[r2SCAN] TiTaC2 (R-3m, no. 166): bulk modulus B0 = 298 GPa
[r2SCAN] TiVSb (P-3m1, no. 164): bulk modulus B0 = 104 GPa
[r2SCAN] Zr2Co3RhIn2 (Pn-3m): bulk modulus B0 = 146 GPa
[r2SCAN] Rb3Fe2GaO6 (P2_1, no. 4): bulk modulus B0 = 62 GPa
[r2SCAN] ScTiCo6 (Fm-3m, no. 225): bulk modulus B0 = 167 GPa
[r2SCAN] Cu2MgSiSe4 (I-4, no. 82): bulk modulus B0 = 65 GPa
[r2SCAN] Li2CaNiS3 (R3m, no. 160): bulk modulus B0 = 64 GPa
[r2SCAN+U] LiMn2FeO4 (I-42m, no. 121): bulk modulus B0 = 100 GPa
[r2SCAN] Nb2SiC (P6_3/mmc, no. 194): bulk modulus B0 = 217 GPa
[r2SCAN] β1-Cu3Al (Fm-3m, no. 225): bulk modulus B0 = 152 GPa
[r2SCAN] Mn4NiSi5 (P2_12_12_1, no. 19): bulk modulus B0 = 175 GPa
[r2SCAN+rVV10] low clinoenstatite MgSiO3: bulk modulus B0 = 126 GPa; vs experimental value: bulk modulus = 108.5 GPa (powder, synchrotron X-ray diffraction in a multi-anvil press)
[r2SCAN+U] Ca2FeAl2Si3O12(OH) (P21/m): bulk modulus B0 = 120 GPa
[r2SCAN] W3Mn2C (P4_132, no. 213): bulk modulus B0 = 243 GPa
[r2SCAN+U+rVV10] CuFeGaGeO6 (Cm): bulk modulus B0 = 155 GPa
[r2SCAN+rVV10] MgCd2TeSe2 (I-4m2): bulk modulus B0 = 48 GPa
[r2SCAN] Cr2FeP3 (P2_1/c, no. 14): bulk modulus B0 = 146 GPa
[r2SCAN] NaNbO3 (I4_1, no. 80): bulk modulus B0 = 52 GPa; vs experimental value: NaNbO3 (Pbcm): bulk modulus = 157.5 GPa (298 K)
[r2SCAN+rVV10] KScTe2 (R-3m): bulk modulus B0 = 35 GPa
[r2SCAN] TaMoCo4Zn2 (P4/mmm): bulk modulus B0 = 201 GPa
[r2SCAN] La2YRuO6 (P21/c): bulk modulus B0 = 169 GPa
[r2SCAN+rVV10] CsFeSe2 (C2/m, no. 12): bulk modulus B0 = 17 GPa
[r2SCAN+U] Cu20Fe2O13 (C2, no. 5): bulk modulus B0 = 77 GPa
[r2SCAN] MnAl4 (Cmcm): bulk modulus B0 = 90 GPa
[r2SCAN] Gd2Cr3S12 (P-1): bulk modulus B0 = 52 GPa
[r2SCAN+rVV10] InSn3Sb (R-3m, no. 166): bulk modulus B0 = 45 GPa
[r2SCAN] C14 CeOs2 (P6_3/mmc, no. 194): bulk modulus B0 = 218 GPa
[r2SCAN+U+rVV10] RaFe2O3(OH)2·9H2O (P-1, no. 2): bulk modulus B0 = 25 GPa
[r2SCAN] Fe3Pd4Al8 (Pm-3m, no. 221): bulk modulus B0 = 139 GPa
[r2SCAN+U] Mn4PtAl2B4O12 (I-42m, no. 121): bulk modulus B0 = 147 GPa
[r2SCAN] ordered Zr0.5Ti0.5CuAl (I-42d, no. 122): bulk modulus B0 = 117 GPa
[r2SCAN+U] CrV2O2F4 (Pmn2_1, no. 31): bulk modulus B0 = 147 GPa